Computed values

Compound, Symmetry, Case, lab value, Theory, Remark, Cell volume per atom [Å³ per atom]
bismuth tetroxide (BiO2), "C2/c, monoclinic", +3% uniaxial strain along [001], unstrained BiO2 (C2/c): volume 13.98 Å³/atom (diffraction), DFT (PBEsol), -, 14.5
KAlO2, P63/mmc, -, "KAlO2 (Pbca): volume 14.35 Å³/atom (300 K, diffraction)", r2SCAN meta-GGA, -, 11.1
Al3CoNiRu, "P4mm, tetragonal", -, -, HSE06 hybrid DFT, -, 12.1
chalcopyrite ZnSiP2, I-42d, -, -, PET-OMat-S (machine-learned potential), -, 19.3
KClF2, C2/m, -, -, HSE06 hybrid DFT, doubtful: it relaxed to a cell whose proportions differ from the given one's by over 8%, 23.4
C40 VSi2, P6222, -2.4% uniaxial strain along [11-20], unstrained VSi2 (P6422): volume 12.82 Å³/atom (diffraction), r2SCAN meta-GGA, -, 12.3
Na2AcLuTe4, P2/m, -, -, HSE06 hybrid DFT, -, 34.0
copper germanium telluride (Cu2GeTe3), "Imm2, orthorhombic", -, -, DFT-LDA, -, 25.6